At the TM level, AcTlSe2 (R-3m, rhombohedral) shows an atomic volume of 33.6 Å^3/atom.
At the PET-OMAD-S+D3(BJ) (machine-learned potential) level, kesterite Cu2ZnGeS4 shows an atomic volume of 17.6 Å^3/atom.
According to DFT (LDA), Se4O9 (R-3) (-1% biaxial strain in the (0001) plane) has an atomic volume of 11.8 Å^3/atom.
According to DFT (r2SCAN), TaTiN (P4/nmm, tetragonal) has an atomic volume of 12.6 Å^3/atom.
At the SevenNet-0 (machine-learned potential) level, zincblende CdSe ((111) biaxial strain, ε = +3%) shows an atomic volume of 30.9 Å^3/atom. In experiments on unstrained CdSe (P63mc), the volume is 28.05 Å³/atom (diffraction).
According to DFT (r2SCAN), In4NSbPAs (Cm) (-0.75% uniaxial strain along [010]) has an atomic volume of 25.3 Å^3/atom.
At the DFT-PBEsol level, Sr2Pd3O5 (Cmmm, orthorhombic) shows an atomic volume of 14.0 Å^3/atom.
According to DFT-PBEsol, Bi2O2Se (I4/mmm) has an atomic volume of 18.2 Å^3/atom. In experiments on Bi2O2Se (I4/mmm), the volume is 18.49 Å³/atom (diffraction).
At the DFT-PBEsol level, Ba2IrO4 (I4/mmm, tetragonal) shows an atomic volume of 14.9 Å^3/atom.
According to DFT-PBEsol, Ta2WB4 (Immm) has an atomic volume of 10.0 Å^3/atom.
At the DFT (r2SCAN) level, Sn5CdS6 (C2/m) shows an atomic volume of 24.2 Å^3/atom.
At the DFT (r2SCAN) level, Cd2Ga2O5 (R3m, rhombohedral) shows an atomic volume of 12.5 Å^3/atom.
According to hybrid DFT (HSE06), AgAl3 (Cmcm, orthorhombic) has an atomic volume of 16.8 Å^3/atom.
According to PET-OMAD-S (machine-learned potential), Ag5Al (P4/mmm, tetragonal) (-0.75% uniaxial strain parallel to [100]) has an atomic volume of 16.3 Å^3/atom.
At the vdW-DF2 level, scheelite-type ScVO4 (I41/a, tetragonal) ((001) biaxial strain, ε = -0.75%) shows an atomic volume of 11.1 Å^3/atom. When unstrained ScVO4 (I41/amd) is measured, the volume is 11.79 Å³/atom (296 K, diffraction).
According to DFT (r2SCAN), AgAl7 (Cmmm, orthorhombic) has an atomic volume of 16.1 Å^3/atom.
According to DFT-PBEsol, Zn2CdSe3 (I212121, orthorhombic) has an atomic volume of 21.6 Å^3/atom.
At the r2SCAN+D4 level, Cd5HgSe3Te3 (P3m1, trigonal) shows an atomic volume of 31.7 Å^3/atom.
According to BEEF-vdW, Na3ScCl6 (R-3, rhombohedral) has an atomic volume of 25.7 Å^3/atom.
At the DFT (LDA) level, HfNb (Fd-3m, cubic) shows an atomic volume of 18.8 Å^3/atom.
According to DFT-PBEsol, SiN (Pnnm, orthorhombic) has an atomic volume of 12.5 Å^3/atom.
At the DFT (r2SCAN) level, LuWO4 (P2/c, monoclinic) shows an atomic volume of 11.8 Å^3/atom.
According to r2SCAN+rVV10, PdSi2 (Pnnm, orthorhombic) has an atomic volume of 15.7 Å^3/atom.
According to HISS, HfTi2Fe3Al6 (Imm2, orthorhombic) has an atomic volume of 13.4 Å^3/atom.
According to PET-OMat-S (machine-learned potential), In2HfN3 (P-3m1, trigonal) has an atomic volume of 13.5 Å^3/atom.
According to DFT (r2SCAN), GaB2As2Sb (Imm2, orthorhombic) has an atomic volume of 17.9 Å^3/atom.
At the DFT-PBEsol level, ordered MgS0.5Te0.5 (R3m, rhombohedral) shows an atomic volume of 27.5 Å^3/atom.
At the r2SCAN+rVV10 level, Mg5CdPt4Au2 (I4/mmm, tetragonal) (under 5 GPa pressure) shows an atomic volume of 15.6 Å^3/atom.
At the r2SCAN+D3(BJ) level, ZnAl2GeO6 (P-3m1) shows an atomic volume of 10.5 Å^3/atom.
According to MS-PBEl, CaAlAsO (P63mc, hexagonal) has an atomic volume of 19.2 Å^3/atom.
According to DFT (r2SCAN), MgHgZn2S4 (P3m1, trigonal) has an atomic volume of 21.8 Å^3/atom.
At the GAM level, Hf5S (C2/m) shows an atomic volume of 21.2 Å^3/atom.